Q: What does r2SCAN meta-GGA give for D019 Co3Pt [P63/mmc]?
A: The pressure derivative of the highest mode frequency is 2.7 cm-1/GPa, the Grüneisen parameter of the highest-frequency mode is 2.36, the minimum mode Grüneisen parameter γ_min (ω ≥ 50 cm-1) is 1.1 and the bulk modulus is 229 GPa.

Q: What does r2SCAN+U give for BaMoO3 [P4/mmm, #123]?
A: The pressure derivative of the highest mode frequency is 8.1 cm-1/GPa, the Grüneisen parameter of the highest-frequency mode is 2.52, the minimum mode Grüneisen parameter γ_min (ω ≥ 50 cm-1) is 0.95 and the bulk modulus is 175 GPa.

Q: What does r2SCAN meta-GGA give for BaAg2SnS4 [I222, #23]?
A: The pressure derivative of the highest mode frequency is 6.6 cm-1/GPa, the Grüneisen parameter of the highest-frequency mode is 0.67, the minimum mode Grüneisen parameter γ_min (ω ≥ 50 cm-1) is -1.9 and the bulk modulus is 35 GPa.

Task: estimate the r2SCAN+U result for Ba3Fe3TaSi2O14 [P321, #150].
Answer: pressure derivative of the highest mode frequency 4.8 cm-1/GPa, Grüneisen parameter of the highest-frequency mode 0.45, minimum mode Grüneisen parameter γ_min (ω ≥ 50 cm-1) -4.5 and bulk modulus 92 GPa

Q: What does r2SCAN+U give for ZrWO4 [I4_1/amd, #141]?
A: The pressure derivative of the highest mode frequency is 3.0 cm-1/GPa, the Grüneisen parameter of the highest-frequency mode is 1.21, the minimum mode Grüneisen parameter γ_min (ω ≥ 50 cm-1) is 1.19 and the bulk modulus is 279 GPa.

Q: What does r2SCAN meta-GGA give for pyrite-type OsTe2?
A: The pressure derivative of the highest mode frequency is 2.2 cm-1/GPa, the Grüneisen parameter of the highest-frequency mode is 1.50, the minimum mode Grüneisen parameter γ_min (ω ≥ 50 cm-1) is 0.8 and the bulk modulus is 139 GPa.

Task: estimate the r2SCAN meta-GGA result for Cr3B2 [P4/mbm].
Answer: pressure derivative of the highest mode frequency 4.5 cm-1/GPa, Grüneisen parameter of the highest-frequency mode 1.41 and bulk modulus 246 GPa

Q: What does r2SCAN meta-GGA give for Lu3Ni6Si2 [Im-3m, #229]?
A: The pressure derivative of the highest mode frequency is 4.6 cm-1/GPa, the Grüneisen parameter of the highest-frequency mode is 1.72, the minimum mode Grüneisen parameter γ_min (ω ≥ 50 cm-1) is 0.8 and the bulk modulus is 139 GPa.

Q: What does r2SCAN meta-GGA give for CdV2O6 [C2/m, #12]?
A: The pressure derivative of the highest mode frequency is -7.7 cm-1/GPa, the Grüneisen parameter of the highest-frequency mode is -0.16 and the bulk modulus is 21 GPa.

Q: What does r2SCAN meta-GGA give for Sr3InRhO6 [R-3c, #167]?
A: The pressure derivative of the highest mode frequency is 4.7 cm-1/GPa, the Grüneisen parameter of the highest-frequency mode is 0.97, the minimum mode Grüneisen parameter γ_min (ω ≥ 50 cm-1) is 0.89 and the bulk modulus is 120 GPa.

Q: What does r2SCAN+U give for Ba2YFe3O8 [P4/mmm]?
A: The pressure derivative of the highest mode frequency is 6.3 cm-1/GPa, the Grüneisen parameter of the highest-frequency mode is 1.28, the minimum mode Grüneisen parameter γ_min (ω ≥ 50 cm-1) is 0.58 and the bulk modulus is 139 GPa.

Task: estimate the r2SCAN+rVV10 result for cinnabar-type HgSe.
Answer: pressure derivative of the highest mode frequency -3.1 cm-1/GPa, Grüneisen parameter of the highest-frequency mode -0.35, minimum mode Grüneisen parameter γ_min (ω ≥ 50 cm-1) -1.1 and bulk modulus 25 GPa
Experiment gives HgSe (F-43m) a bulk modulus of 50 GPa.